Simulation summary

We ran HSE06+D3 on BiCo2GaO5 [P21/c] and found that its E_f is -1.53 eV/atom.

We ran PET-MAD, harmonic, on a structure that the potential relaxed and DFT didn't on Ti2(CN2)N2 [P-3m1] and found that its wavenumber of the lowest-lying q = 0 optical phonon computed with an ML potential (negative for an unstable mode) is 165 cm⁻¹, its maximum phonon frequency at Γ from a machine-learned interatomic potential (no NAC) is 2047 cm⁻¹, its lowest phonon frequency at cell-doubling wavevectors from a machine-learning potential (negative if imaginary) is 35 cm⁻¹, its largest imaginary phonon frequency from a machine-learning potential (given as negative, 0 if none) is 0 cm⁻¹, its MLIP maximum phonon frequency is 2171 cm⁻¹ and its mean phonon frequency ⟨ω⟩ (MLIP) is 521 cm⁻¹.

We ran r²SCAN+rVV10 on Zr2WO7 [P21/c] and found that its calculated density is 6.63 g/cc, its energy relative to competing phases is 13 meV per atom and its cohesive energy per atom is 7.23 eV/atom.

When a (011)-oriented surface of TeO2 (tellurium(IV) oxide) [P21/c] is calculated with r²SCAN+D4 (remark: perhaps lowered by a distortion), the E_surf is 0.22 J/m^2.

When Mn2Sn [P4/nmm] is calculated with r²SCAN+rVV10, the volume is 18.5 Å³ per atom. Experimentally, Mn2Sn (P63/mmc) has a volume of 15.23 Å³/atom (diffraction).

We ran r²SCAN+rVV10 on NbSn2Bi [Fmmm] and found that its net spin moment is 0.00 μB/atom.

When the Ni2Pd16B3(010) surface [C2/m] is calculated with DFT (r2SCAN), the E_surf is 1.61 J/m^2.

When TiO2 (titanium(IV) oxide) [Pn-3m] is calculated with DD-r²SCANH, the smallest vertical gap relative to the band gap E_g, both from DD-r2SCANH is 0.11 eV.